{"formula": "HfNbCoSi2", "sg": "#12", "case": "substitutional gallium impurity at the silicon site (next to 3 Co, 4 Hf, 1 Nb and 1 Si), 1 in 12", "xc": "DFT (PBEsol)", "substitutional energy [eV]": 1.24}
{"formula": "Sc3Zn8Al", "sg": "#160", "case": "substitutional silicon impurity at the aluminum site, 1 in 4", "xc": "r2SCAN+SOC", "remark": "doubtful: it includes the strain energy of another functional's geometry", "substitutional energy [eV]": 0.58}
{"formula": "Y4RuCu3", "sg": "#123", "case": "(110) facet, 7.2 Å film", "xc": "PET-OMat-S (machine-learned potential)", "γ_surf [J/m2]": 1.09}
{"formula": "Mg2HfIn", "sg": "P4/mmm", "case": "neutral In-on-Mg antisite, 32-atom cell", "xc": "OFR2", "N(E) within ~0.4 eV of E_F [states/eV per atom]": 0.419}
{"formula": "ZrV3Mo2N6", "sg": "#156", "case": "neutral zirconium vacancy, 48-atom cell", "xc": "DFT (PBEsol)", "N(E) within ~0.4 eV of E_F [states/eV per atom]": 0.532}
{"formula": "Pd2P", "sg": "#36", "case": "(110) facet, 7.9 Å film", "xc": "BEEF-vdW", "remark": "doubtful: it includes the strain energy of another functional's geometry", "γ_surf [J/m2]": 1.07}
{"formula": "tetragonal SrHfO3", "sg": "#140", "case": "substitutional tantalum impurity at the strontium site, 1 in 8", "xc": "vdW-DF-C09", "remark": "doubtful: it includes the strain energy of another functional's geometry", "substitutional energy [eV]": 7.69}
{"formula": "Rb2TiF5", "sg": "#71", "case": "(010) facet, 15.8 Å film", "xc": "DFT (r2SCAN)", "magnetization M [Bohr magnetons per atom]": 0.12}
{"formula": "ZrNiSi2", "sg": "#63", "case": "(001) facet, 13.4 Å film", "xc": "SG4", "work function [eV]": 4.34}
{"formula": "NaCaIrH6", "sg": "F-43m", "case": "neutral H interstitial, 72-atom cell", "xc": "hybrid DFT (HSE06)", "remark": "doubtful", "total magnetic moment per cell [μ_B]": 0.250, "highest spin moment of any atom [μ_B]": 0.026}
{"formula": "LaCoN3", "sg": "#2", "case": "(100) facet, 16.2 Å film", "xc": "hybrid DFT (HSE06)", "calculated bandgap energy [eV]": 1.58}
{"formula": "V5W4Ru", "case": "(101) film, about 9 Å thick ({510} on the underlying cubic axes), with Nb for the outermost V", "xc": "HISS", "calculated bandgap energy [eV]": 0.00}
{"formula": "SrNiCu2", "sg": "#160", "case": "neutral strontium vacancy, 32-atom cell, from the pure elements", "xc": "BEEF-vdW", "remark": "doubtful: it includes the strain energy of another functional's geometry", "formation energy E_f [eV]": 2.38}
{"formula": "ScFe4P2", "sg": "#136", "case": "(001) facet, 5.3 Å film", "xc": "hybrid DFT (HSE06)", "calculated bandgap energy [eV]": 0.00}
{"formula": "Cs2LiSb", "sg": "#63", "case": "substitutional germanium impurity at the antimony site, 1 in 8", "xc": "DFT-LDA", "total magnetic moment per cell [μ_B]": 1, "highest spin moment of any atom [μ_B]": 0.608}
{"formula": "La3BiSe2", "sg": "#164", "xc": "hybrid DFT (HSE06)", "N(E) within ~0.2 eV of E_F [states/eV per atom]": 0.375}
{"formula": "Zn5SSe3Te", "sg": "#160", "case": "substitutional bromine impurity at the sulfur site, 1 in 4", "xc": "DFT (r2SCAN)", "substitutional energy [eV]": 1.72}
{"formula": "Zr2TiIr2In3", "sg": "#38", "xc": "MACE-MPA-0 (machine-learned potential)", "cell volume per atom [Å³/atom]": 19.5}
{"formula": "Ba2LaTaO6", "sg": "C2/m", "case": "Cs substituting for Ba, 1 in 8", "xc": "r2SCAN+rVV10", "total magnetic moment per cell [μ_B]": 0.991, "highest spin moment of any atom [μ_B]": 0.063}
{"formula": "Ni3Ti-type TiPd3", "xc": "hybrid DFT (HSE06)", "cell volume per atom [Å³/atom]": 14.7, "experimental value": "TiPd3 (Pm-3m): volume = 13.94 Å³/atom (diffraction)"}
{"formula": "Ca2SiTe3Se", "sg": "#38", "xc": "PET-OMat-S (machine-learned potential)", "cell volume per atom [Å³/atom]": 33.1}
{"formula": "TiHfCN", "sg": "#123", "case": "(110) facet, 8.8 Å film", "xc": "PET-OMAD-S (machine-learned potential)", "γ_surf [J/m2]": 1.65}
{"formula": "La8SiBi5", "sg": "I-4", "case": "neutral O interstitial, 28-atom cell", "xc": "optPBE-vdW", "N(E) within ~0.4 eV of E_F [states/eV per atom]": 0.841}
{"formula": "MnNi4Si5Ge", "sg": "Cm", "xc": "hybrid DFT (HSE06)", "remark": "doubtful: it includes the strain energy of another functional's geometry", "formation energy [eV/atom]": -0.24}